## Au2Ag7Sn3 [Amm2]
r2SCAN results
volume: 20 Å³ per atom

## monoclinic PdIr₃Ge₂Si₂ [Pm]
r2SCAN results
volume: 15 Å³ per atom

## Ga4SeS3 [Pm]
PBEsol results
volume: 23 Å³ per atom

## monoclinic indium gallium aluminum antimonide InGa₄AlSb₆ [Cm], under biaxial strain of -1.5% in the (001) plane
PBE results
volume: 31 Å³ per atom

## hexagonal molybdenum cobalt silicide MoCoSi [P6̄2m], +1.5% [112̄0] uniaxial strain
PBE results
volume: 13 Å³ per atom

## RbLaSn2S6 [P4/mmm]
PET-OMat-S (machine-learned potential) results
volume: 26 Å³ per atom

## orthorhombic SnGeO₄ [Cmmm]
rev-vdW-DF2 results
volume: 11 Å³ per atom

## tetragonal intermetallic MnFe₂Ni₂ [I4mm]
PBE results
volume: 11 Å³ per atom

## trigonal calcium manganese antimonide CaMn₂Sb₂ [P3̄m1], at p = 6 GPa
PBE results
volume: 23 Å³ per atom

## cubic vanadium gallium germanide V₆GaGe [Pm3̄], under biaxial strain of +1% in the (001) plane
PBEsol results
volume: 13 Å³ per atom

## Zr2Nb3CN4 [Immm], -3% biaxial strain in the (001) plane
PBE results
volume: 11 Å³ per atom

## B20 iron monosilicide, under biaxial strain of -0.5% in the (111) plane
MACE-MPA-0 (machine-learned potential) results
volume: 11 Å³ per atom

## Nb4O5S5 [P-1]
PBEsol results
volume: 23 Å³ per atom

## Cu2InGaO4 [P-3m1]
BLYP results
volume: 14 Å³ per atom

## cubic magnesium metatitanate [Pm3̄m]
MACE-MPA-0+D3(BJ) (machine-learned potential) results
volume: 11 Å³ per atom
measured: MgTiO3 (R-3): volume 10.25 Å³/atom (diffraction)

## rock salt hafnium monocarbide
PET-MAD-S 1.6 (machine-learned potential) results
volume: 13 Å³ per atom

## PbSrHfSnO6 [P4/mmm]
MACE-MPA-0 (machine-learned potential) results
volume: 14 Å³ per atom

## alpha-PbO2-type SnO2 [Pbcn]
LDA+U results
volume: 12 Å³ per atom
measured: SnO2 (P42/mnm): volume 11.92 Å³/atom (diffraction)

## zinc-blende GaBi [F-43m]
MACE-MPA-0 (machine-learned potential) results
volume: 32 Å³ per atom

## Y2MnCoO6 [P-6m2]
PBEsol results
remark: not the ground state
volume: 12 Å³ per atom

## hexagonal vanadium monocarbide [P6₃/mmc]
PBE results
volume: 11 Å³ per atom
measured: VC (Fm-3m): volume 9.14 Å³/atom (diffraction)

## InGaPSb [Pmm2]
PW91 results
volume: 29 Å³ per atom

## monoclinic Cd₃ZnSe₂Te₂ [Cm], -2% [001] uniaxial strain
PET-OMat-S+D3(BJ) (machine-learned potential) results
volume: 30 Å³ per atom

## monoclinic Hf₂Ni₂GeSi₃ [Pm]
PBE results
volume: 15 Å³ per atom